DFT results

| Crystal | Space group | System | measured | Functional | Remark | Result |
|---|---|---|---|---|---|---|
| Ag3As2O8 | P-1 | neutral Li interstitial, 26-atom cell | - | DFT (r2SCAN) | - | density of states within about 0.4 eV of the Fermi energy 0.292 states/eV per atom |
| Sr2TiO3F2 | P4/nmm | - | - | hybrid DFT (HSE06) | - | mean atomic volume 14.0 Å^3/atom |
| Zr4Pd2Bi3Sb3 | Fmm2 | - | - | N12 | doubtful: it includes the strain energy of another functional's geometry | formation energy -0.50 eV atom⁻¹ |
| MnSnSe4 | C2/m | neutral Sn vacancy, 36-atom cell | - | hybrid DFT (HSE06) | - | total magnetization of the cell 14 μ_B; maximum local spin moment 3.814 μ_B |
| (100)-oriented AlAgMg2Se4 surface | I-42m, no. 121 | 11.9 Å film | - | DFT (PBEsol) | - | surface energy γ 0.72 J/m2 |
| (110)-oriented InZnY2 surface | P4/mmm, no. 123 | 5.1 Å film | - | hybrid DFT (HSE06) | - | theoretical band gap 0.00 eV |
| (010)-oriented HgCd4S3Te2 surface | Cm, no. 8 | 6.5 Å film | - | hybrid DFT (HSE06) | - | surface energy γ 0.29 J/m2 |
| PdMnO4 | P-1, no. 2 | - | - | PBEsol+DMFT | - | largest lasting magnetic moment of any d shell in the paramagnetic regime 2.902 μ_B; largest equal-time local magnetic moment of any d shell 3.111 μ_B |
| (101)-oriented Ga2TiZr2 surface | P4/mbm, no. 127 | 11.6 Å film | - | HISS | - | net spin moment 0.50 μB/atom |
| YAgS2 | P3m1 | (11-20) surface, 6.0 Å film | - | DFT (PBEsol) | - | surface energy γ 0.70 J/m2 |
| Zr4SiGe7 | Cm, no. 8 | - | - | SevenNet-l3i5 (machine-learned potential) | - | polycrystalline transverse sound velocity 2.702 km/s; Debye temperature from elastic wave velocities 340.7 K |
| AlB3N2P2 | Cm, no. 8 | - | - | SevenNet-0+D3(BJ) (machine-learned potential) | - | lowest optical-branch frequency at the BZ center (negative for an imaginary mode) 93.58 cm^-1 |
| Al2Ta2Ti3C3 | R-3m, no. 166 | - | - | BEEF-vdW | - | density of states within about 0.4 eV of the Fermi energy 0.320 states/eV per atom |
| (001)-oriented BeAs2 surface | P21/c, no. 14 | 11.0 Å film | - | hybrid DFT (HSE06) | - | ionization energy 5.47 eV |
| Bi2Sb2STe5 | Cm, no. 8 | neutral S antisite on the Sb site (site 2 of 2), 30-atom cell | - | rev-vdW-DF2 | doubtful: the moment doesn't fit the electron count, so bands are partly filled on this k-mesh | total magnetization of the cell 0.779 μ_B; maximum local spin moment 0.097 μ_B |
| TiLa2MgO6 | P21/c, no. 14 | Si substituting for O (site 3 of 3), 1 in 24 | - | DFT (r2SCAN) | - | a-axis length 5.693 Å; b 5.683 Å; lattice constant c 9.779 Å; ⟨d_NN⟩ (dopant site, 2-fold coordination) 2.359 Å; change in average atomic volume 4.591 % |
| Mo3As | Pm-3n, no. 223 | - | - | SG4 | - | mean atomic volume 14.8 Å^3/atom |
| In4BaSb2 | C2/m, no. 12 | - | - | BEEF-vdW | - | density of states within about 0.4 eV of the Fermi energy 0.335 states/eV per atom |
| ZnCd4Te5 | I-4, no. 82 | - | Cd0.8Zn0.2Te (alloy, F-43m): optical gap 1.57 eV (300 K, transmission cut-on energy, optical transmission) | hybrid DFT (HSE06) | - | theoretical widest DOS gap near the Fermi level E_F 1.606 eV; theoretical highest occupied to lowest unoccupied eigenvalue gap 1.606 eV |
| (100)-oriented MoTa surface | P4/nmm, no. 129 | 6.4 Å film | - | hybrid DFT (HSE06) | doubtful | density of states within about 0.2 eV of the Fermi energy 0.665 states/eV per atom |
| Zr2Hf2S5Se3 | P3m1, no. 156 | P substituting for S (site 5 of 5), 1 in 15 | - | HISS | doubtful | theoretical widest DOS gap near the Fermi level E_F 0.685 eV; total magnetization of the cell 1 μ_B; maximum local spin moment 0.471 μ_B |
| SnC7 | P-43m, no. 215 | - | - | vdW-DF-cx | - | effective mass of electrons 0.48 m₀ |
| β-MgMoO4 | C2/m | Cu substituting for Mo (site 1 of 2), 1 in 4 | MgMoO4 (C2/m): optical gap 4.97 eV (the energy at which the edge's Urbach tails converge, from 100 to 500 K, by optical absorption, on a single crystal) | hybrid DFT (HSE06) | doubtful | theoretical widest DOS gap near the Fermi level E_F 1.629 eV |
| alpha-PbO2-type germanium dioxide | - | - | GeO2 (amorphous): refractive index 1.6176 (at 486 nm) | DFT (r2SCAN) | - | strong-absorption edge at α = 10 × 10⁴ cm⁻¹ 5.369 eV; 589 nm reflectivity 11.60 %; RI at 589 nm 2.033; k at 589 nm 0.000; RI at 193 nm 2.286; k at 193 nm 0.323 |
| Nb4WSe10 | Cm | neutral Se vacancy (site 3 of 10), 45-atom cell | - | GFN1-xTB (tight binding) | doubtful: it relaxed to a cell whose proportions differ from the given one's by over 8% | density of states within about 0.4 eV of the Fermi energy 0.938 states/eV per atom |
| (10-10)-oriented ThFr2I6 surface | P-3m1, no. 164 | 14.5 Å film | - | hybrid DFT (HSE06) | - | theoretical direct gap E_g,dir 4.180 eV |
| (100)-oriented In3ZnBa surface | I4mm, no. 107 | 7.1 Å film | - | PBEsol+D3(BJ) | doubtful | density of states within about 0.2 eV of the Fermi energy 0.714 states/eV per atom |
| orthorhombic MgSiN2 | Pna21 | Se substituting for Si, 1 in 8 | - | hybrid DFT (HSE06) | - | a-axis length 5.484 Å; b 6.456 Å; lattice constant c 4.920 Å; ⟨d_NN⟩ (dopant site, 4-fold coordination) 1.986 Å; change in average atomic volume 3.014 % |
| CoPrGe3 | I4mm, no. 107 | - | - | PBEsol+SOC | - | net spin moment 0.40 μB/atom |
| NiRh2Mo | Amm2, no. 38 | - | - | DFT (r2SCAN) | - | density of states within about 0.4 eV of the Fermi energy 0.844 states/eV per atom |
| spinel manganese dioxide | - | Sb substituting for Mn, 1 in 8 | - | r2SCAN+rVV10 | not the ground state | total magnetization of the cell 20 μ_B; maximum local spin moment 2.594 μ_B |
| Al2Sr | P6/mmm, no. 191 | - | - | DFT (r2SCAN) | doubtful: it includes the strain energy of another functional's geometry | formation energy -0.24 eV atom⁻¹ |